DFT results

Crystal, Space group, System, Functional, Remark, Result, expt.
Co3B, I4/mcm, -, r²SCAN, -, atomic volume 9.2 Å³/atom, Co3B (Pnma): volume = 9.54 Å³/atom (diffraction)
orthorhombic LaIrO3, Pnma, Ca-for-La substitution, "derived from HSE06, and from the study of a defect (r²SCAN, against HSE06's band edges, with one trapped carrier's self-interaction removed)", -, depth of the dopant acceptor level from the nearest band edge 0.19 eV, -
(10-10) hexagonal Sc4SiN3 surface, P63/mmc, -, r²SCAN+rVV10, -, WF 2.83 eV, -
(100) cubic PdGe2 surface, Pa-3, -, r²SCAN+rVV10, -, WF 4.44 eV, -
tetragonal SrIn2S4, I422, -, r²SCAN+rVV10, -, formation energy -1.23 eV atom⁻¹, -
cubic CoIr3Ga2Al2, Pn-3m, -, r²SCAN, the magnetic order is undecided, maximum local moment m_max 1.15 Bohr magnetons; saturation magnetisation μ_0M_s 0.00 T; magnitude of the spin polarization at the Fermi level 0.00 %; ferromagnetic stabilization energy relative to the lowest competing magnetic order -4 meV per magnetic atom, -
rhombohedral TlSbO3, R3m, -, HSEsol, -, theoretical Eg^dir 2.11 eV; theoretical fundamental gap including spin–orbit effects 1.64 eV; mass density 8.66 g/cm³; E_compound − E_competing phases 59 meV per atom, -
triclinic Mg2RhSb3O10(OH)2, P-1, -, GGA-PBEsol, -, total magnetic moment per atom 0.00 Bohr magnetons per atom, -